At the DFT-r2SCAN level, orthorhombic YScIn2N4 (Pmm2) shows a lattice parameter along the a axis of 3.332 Å, a lattice constant b of 4.723 Å, a lattice parameter c of 6.548 Å, a calculated density of 6.760 g/cc, an average nearest-neighbor distance of 2.309 Å and a shortest N–X distance (X in the first shell) of 2.283 Å.
According to DFT-r2SCAN, tetragonal Sc2Al (I4/mmm) has a phonon-limited in-plane resistivity ρab at room temperature of 36.76 uOhm cm, an e-ph resistivity at room temperature (I ∥ c) of 45.79 uOhm cm, a λe-ph of 0.390 and a mean free path le of conduction electrons at room temperature of 4.016 nm.
According to DFT-PBEsol, rhombohedral MnMoF6 (R-3) (remark: without LO-TO splitting) has a highest-frequency Γ mode without LO–TO splitting of 537 cm^-1.
According to PBEsol0, tetragonal K3RbMg4Bi4 (I4mm) has a compression modulus of 23 GPa.
According to DFT-PBEsol, tetragonal In3O4I (P4/mmm) has a density of states N(E) averaged over approximately EF ± 0.2 eV of 0.086 states/eV per atom.
At the HSEsol level, tetragonal Fe3CoSn8 (P422) (remark: doubtful: the cell isn't fully relaxed) shows a net spin moment of 0.07 Bohr magnetons per atom.
At the DFT-r2SCAN level, tetragonal TiVZn4 (P4/mmm) shows a ρ(300 K) of 15.8 uOhm cm.
At the PET-MAD-S 1.6 (machine-learned potential) level, KCaScF6 (P-6) shows a Hill shear modulus of 42.26 GPa, a Young's modulus E in the Hill approximation of 109.9 GPa, a VRH Poisson's ratio of 0.300, a speed of sound (longitudinal, polycrystalline) of 6.399 km s⁻¹, a polycrystalline transverse sound velocity of 3.421 km s⁻¹ and a Debye temperature from elastic constants of 494.6 K.
As measured, Ge3N4 (phase not stated) has a static permittivity of 6.5 (film). According to DFT-r2SCAN, β-germanium(IV) nitride (P63/m) (P = 15 GPa) has a static dielectric constant κ of 9.5.
At the DFT-HSE06 level, Al2GeSe (I-42d) shows a calculated energy gap of 1.85 eV.
At the DFT-r2SCAN level, Mg3ZnSTe3 (R3m) shows a min. optical phonon freq. at Γ (imag. as negative) of 61.61 cm^-1, an average electronic part of the relative permittivity of 5.319, an isotropically averaged refractive index n(λ → ∞) of 2.306 and a refractive index difference ne − no of -0.038.
According to DFT (LDA), Rh3CoGa2 (P2/m) has a net spin moment of 0.44 Bohr magnetons per atom.
At the DFT-PBEsol level, tetragonal CaAlGa3 (I-4m2) shows a density of states N(E) averaged over approximately EF ± 0.2 eV of 0.260 states/eV per atom, a polarization-averaged intraband plasma energy of 5.105 eV, an intraband plasma energy for polarisation parallel to the basal plane of 5.836 eV, a free-carrier plasma energy in the c direction of 3.171 eV, a ρ0λ averaged over transport directions of 17.02 10⁻¹⁶ Ω m² and a resistivity–mean free path product in the basal plane of 13.37 10⁻¹⁶ Ω m².
In experiments on Zn2SiO4 (R-3), the volume is 12.46 Å³/atom (diffraction). According to DFT-r2SCAN, tetragonal zinc silicate (I-42m) has a V/N of 12.3 Å³/atom.
At the DFT-HSE06 level, rhombohedral Cd3MgS3Se (R3m) shows a calculated lowest direct band-gap energy E_dir of 2.459 eV.
According to DFT-r2SCAN, orthorhombic magnesium silicon nitride (Pna21) (+2.4% uniaxial strain parallel to [100]) has a min. optical phonon freq. at Γ (imag. as negative) of 216.9 cm^-1, an average electronic part of the relative permittivity of 4.085 and an isotropically averaged refractive index n(λ → ∞) of 2.021.
At the BEEF-vdW level, orthorhombic Pb2Sn2SSe3 (Pmm2) (-1.5% uniaxial strain parallel to [010]) shows a calculated energy gap of 0.18 eV.
According to MACE-MPA-0 (machine-learned potential), monoclinic SnHfSi2O7 (C2) has a formation enthalpy of -2.85 eV/atom.
According to DFT-PBEsol, Zn3Al2O6 (R3m) has a V/N of 10.5 Å³/atom.
At the DFT-r2SCAN level, cubic LaNiSb (F-43m) shows a V/N of 23.9 Å³/atom.
According to DFT-r2SCAN, tetragonal Ga4Al2Sb3As3 (P-4m2) has a formation enthalpy of -0.34 eV/atom.
At the DFT-PBEsol level, Li4MgZn3As4 (P-43m) (remark: doubtful) shows a static dielectric constant κ of 17.2.
At the RPA@r2SCAN level, tetragonal Pt5Ag (P4/mmm) shows a formation enthalpy of 0.00 eV/atom.
When unstrained CuPN2 (I-42d) is measured, a = 4.503, c = 7.616 Å (powder X-ray diffraction). At the DFT-r2SCAN level, tetragonal CuPN2 (I-42d) (-3.6% uniaxial strain parallel to [001]) shows a lattice parameter along the a axis of 4.526 Å, a lattice parameter c of 7.415 Å, a calculated density of 5.359 g/cc, an average nearest-neighbor distance of 1.758 Å, a shortest Cu–X distance (X in the first shell) of 2.107 Å and a maximum first-shell bond length around copper of 2.107 Å.
At the PET-OMAD-S (machine-learned potential) level, rhombohedral silver indium diselenide (R-3m) shows a min. optical phonon freq. at Γ (imag. as negative) of 64.30 cm^-1.
At the DFT (LDA) level, YRuRh2C (P4/mmm) shows a density of states N(E) averaged over approximately EF ± 0.2 eV of 0.647 states/eV per atom.
At the AM05 level, monoclinic CdHg2In3Sb3S3 (Cm) shows a formation enthalpy of -0.23 eV/atom.
According to DFT (LDA), orthorhombic Rh5Zn (Cmmm) (remark: doubtful: it includes the strain energy of another functional's geometry) has a formation enthalpy of -0.09 eV/atom.
In experiments on unstrained YGe (Cmcm), the band gap is 0 eV (metallic, no gap). According to HSEsol, CrB-type YGe (biaxially strained by +1.6% in the (001) plane) has a calculated energy gap of 0.00 eV.
At the DFT-PBEsol level, Mg4O3F2 (C2/m) shows a static dielectric constant κ of 7.8.
According to DFT-PBEsol, trigonal HfMoN2 (P312) has a calculated energy gap of 0.00 eV.
At the DFT-r2SCAN level, orthorhombic Y2Fe4Si3Ge (Amm2) shows a maximum first-shell bond length around silicon of 2.246 Å.